DFT results

| compound | space group | system | method | remark | result | measured |
|---|---|---|---|---|---|---|
| Sn₂Mo | No. 140 | - | mBEEF | - | density of states within about 0.4 eV of the Fermi level 0.446 states/eV per atom | - |
| W4AlGa | Cmmm | - | SG4 | doubtful: the average over energy may be far from the value at the Fermi level itself, and can even change the other way | density of states within about 0.4 eV of the Fermi level 0.645 states/eV per atom | - |
| ordered BaTeSe₁.₅S₀.₅ | No. 42 | - | HSE06 | - | density of states within about 0.4 eV of the Fermi level 0.110 states/eV per atom; highest zone-centre vibration of the computed cell 201.9 cm⁻¹ | - |
| ordered Ba₀.₅Ca₀.₅As₆ | No. 6 | - | r²SCAN | - | density of states within about 0.4 eV of the Fermi level 0.292 states/eV per atom | - |
| NiCuO₂ | No. 12 | - | OFR2 | - | density of states within about 0.4 eV of the Fermi level 0.234 states/eV per atom; spin polarisation near the Fermi level 86.66 %; largest spin moment on one atom 1.291 μB | - |
| TaVSi2SbP | P4mm | - | HSE06 | - | density of states within about 0.4 eV of the Fermi level 0.179 states/eV per atom; highest zone-centre vibration of the computed cell 498.0 cm⁻¹; energy of mixing from TaVSi2Sb2 and TaVSi2P2 in the P4mm structure 109.4 meV/atom | - |
| AuPdSrSiGe | No. 5 | - | r2SCAN+SOC | - | density of states within about 0.4 eV of the Fermi level 0.420 states/eV per atom; energy of mixing from SrPdAuSi2 and SrPdAuGe2 in the I-4m2 structure -1.801 meV/atom | - |
| SnMnSr | No. 129 | - | TASK | not the ground state | density of states within about 0.4 eV of the Fermi level 0.341 states/eV per atom; spin polarisation near the Fermi level -48.74 %; largest spin moment on one atom 4.311 μB | - |
| fluorite-type LuH2 | Fm-3m | - | HSE06 | - | density of states within about 0.4 eV of the Fermi level 0.160 states/eV per atom | - |
| ordered Mg₀.₅Zn₀.₅Sc | No. 65 | - | HISS+SOC | - | density of states within about 0.4 eV of the Fermi level 0.585 states/eV per atom | - |
| LaCo2Si2 | Fmmm | - | PBEsol | doubtful: it relaxed to a cell whose proportions differ from the given one's by over 8% | density of states within about 0.4 eV of the Fermi level 0.775 states/eV per atom; highest zone-centre vibration of the computed cell 388.0 cm⁻¹ | - |
| L10 PtNi | - | - | HSE06 | - | density of states within about 0.4 eV of the Fermi level 0.362 states/eV per atom; spin polarisation near the Fermi level -33.59 %; largest spin moment on one atom 1.317 μB | Ni0.5Pt0.5 (alloy, Fm-3m): ordered moment 0.28 μB (for Ni, magnetic diffuse neutron scattering) |
| SnInCu₁₀ | No. 12 | - | HSE06 | - | density of states within about 0.4 eV of the Fermi level 0.216 states/eV per atom | - |
| IrGe₂ | No. 58 | - | r²SCAN | - | density of states within about 0.4 eV of the Fermi level 0.387 states/eV per atom | - |
| V₂Te | No. 129 | - | BEEF-vdW | - | density of states within about 0.4 eV of the Fermi level 0.871 states/eV per atom | - |
| Ir₂Nb | No. 141 | - | LDA | - | density of states within about 0.4 eV of the Fermi level 1.182 states/eV per atom | - |
| Sn₃GaAu₄Mg₄ | No. 215 | constrained to the Mg₄Au₄Al₃Ga lattice | TM | - | density of states within about 0.4 eV of the Fermi level 0.310 states/eV per atom | - |
| YZrSb2 | C2/m | - | PBEsol | - | density of states within about 0.4 eV of the Fermi level 0.476 states/eV per atom | - |
| Ba2Zn4AlGaSn2 | Amm2 | - | HSE06 | - | density of states within about 0.4 eV of the Fermi level 0.285 states/eV per atom; shear modulus (Hill average) 31.54 GPa; Young's modulus (Hill average) 77.66 GPa; highest zone-centre vibration of the computed cell 261.8 cm⁻¹; Poisson's ratio (Hill average) 0.231; longitudinal speed of sound in a polycrystal 3.893 km/s | - |
| In6N3PAs2 | P31m | at 2 GPa | BLYP | - | density of states within about 0.4 eV of the Fermi level 0.142 states/eV per atom | - |
| Pt₂PdTe₃Se₃ | No. 146 | - | r2SCAN+rVV10 | - | density of states within about 0.4 eV of the Fermi level 0.362 states/eV per atom; highest zone-centre vibration of the computed cell 200.7 cm⁻¹ | - |
| ordered TaTe₀.₂₅Se₁.₇₅ | No. 156 | - | r2SCAN+D3(BJ) | - | density of states within about 0.4 eV of the Fermi level 0.486 states/eV per atom; highest zone-centre vibration of the computed cell 262.1 cm⁻¹ | - |
| In₂CdNi₉ | No. 164 | - | r²SCAN | - | density of states within about 0.4 eV of the Fermi level 0.805 states/eV per atom; spin polarisation near the Fermi level -55.61 %; largest spin moment on one atom 0.426 μB | - |
| Cd₂La | No. 191 | - | rSCAN | - | density of states within about 0.4 eV of the Fermi level 0.728 states/eV per atom | - |
| ordered Fe₂Sb₀.₅As₀.₅ | No. 74 | - | rev-vdW-DF2 | - | density of states within about 0.4 eV of the Fermi level 1.000 states/eV per atom; spin polarisation near the Fermi level -25.20 %; largest spin moment on one atom 2.446 μB | - |
| PVO₄ | No. 141 | - | r²SCAN | - | density of states within about 0.4 eV of the Fermi level 0.244 states/eV per atom; spin polarisation near the Fermi level 100 %; largest spin moment on one atom 1.956 μB | PVO4 (Cmcm): ordered moment 0.8 μB (for V, 2 K, neutron powder diffraction) |
| RuNiNb₄ | No. 10 | - | r2SCAN+rVV10 | - | density of states within about 0.4 eV of the Fermi level 1.016 states/eV per atom | - |
| Pt₈Mo₂WCr | No. 139 | - | LDA | - | density of states within about 0.4 eV of the Fermi level 0.793 states/eV per atom; spin polarisation near the Fermi level 2.69 %; largest spin moment on one atom 0.808 μB | - |
| VMo2TaS8 | Pmm2 | - | LDA | - | density of states within about 0.4 eV of the Fermi level 0.532 states/eV per atom | - |
| AgCo2Al3 | P4/mmm | - | r²SCAN | - | density of states within about 0.4 eV of the Fermi level 0.442 states/eV per atom; highest zone-centre vibration of the computed cell 383.5 cm⁻¹ | - |
| MoTiGeC₃ | No. 156 | - | r²SCAN | - | density of states within about 0.4 eV of the Fermi level 0.166 states/eV per atom | - |
| Pd₅NiHf₃Mg₃ | No. 35 | - | optB88-vdW | - | density of states within about 0.4 eV of the Fermi level 0.595 states/eV per atom | - |